Computed values

## spinel ZnGa2O4 [Fd-3m]
HSE06 results
highest Γ phonon frequency (with NAC): 716 cm⁻¹

## xenotime YPO4 [I41/amd]
PBE+D3 results
E_form: -3.09 eV atom⁻¹

## pyrite FeS2
PBE+D3 results
elastic constant C33: 437 GPa
elastic constant C44: 121 GPa
elastic constant C66: 121 GPa
measured: C44 109 GPa (single crystal, ultrasonic)

## orthorhombic perovskite SrPbO3
HSEsol results
theoretical band gap: 1.52 eV
measured: band gap 1.76 eV (optical)